HSE06 run on gallium aluminum nitride (GaAl3N4) (P-4m2), +1% (100) biaxial strain finished: computed energy band gap = 4.38 eV [lab value: Al0.75Ga0.25N (alloy, wurtzite, P63mc): band gap 5.25 eV (film, 300 K, deep-UV photoluminescence)]
vdW-DF run on cesium rubidium selenide (CsRb3Se2) (P-4m2) finished: heat of formation = -1.33 eV atom⁻¹